DFT results

According to r²SCAN+rVV10, Li3P [Pm-3n] has an atomic volume of 13.3 Å3/atom. Experiment gives Li3P (P63/mmc) a volume of 14.63 Å³/atom (167 K, diffraction).
According to r²SCAN, IrTaO₄ [P4̄2₁m] has an atomic volume of 11.3 Å3/atom.
According to r²SCAN, Mg31ZnO32 [P4/mmm] has an atomic volume of 9.3 Å3/atom.
At the HSE06 level, Al₄Si₄C₇ [P3̄m1] shows an atomic volume of 10.8 Å3/atom.
According to HSE06, In₂(PO₄)F [Pna2₁] has an atomic volume of 15.7 Å3/atom.
At the HSE06 level, CaScInO₄ [Pnma] shows an atomic volume of 12.1 Å3/atom.
According to r²SCAN+rVV10, ScNbTe₃ [P3m1] has an atomic volume of 27.1 Å3/atom.
According to r²SCAN+rVV10, Be4SeS3 [P-43m] has an atomic volume of 15.0 Å3/atom.
According to r²SCAN+U, Y₃Cu₈MgO₁₆ [P1] has an atomic volume of 10.6 Å3/atom.
According to PBEsol, TlBi₂ [P6/mmm] has an atomic volume of 30.6 Å3/atom.
At the r²SCAN level, FeIr7 [Fm-3m] shows an atomic volume of 14.1 Å3/atom.
According to r²SCAN, Zr5NCl3 [P-3m1] has an atomic volume of 20.8 Å3/atom.
According to r²SCAN, W₂OsN [P4/nmm] has an atomic volume of 12.7 Å3/atom.
According to r²SCAN, Tm₂BiO₂ [I4/mmm] has an atomic volume of 19.2 Å3/atom.
At the r²SCAN+rVV10 level, AgBi₄Te₂ [P3̄m1] shows an atomic volume of 32.7 Å3/atom.
At the r²SCAN+rVV10 level, Cu₂TiSe₃ [Pmmn] shows an atomic volume of 21.4 Å3/atom.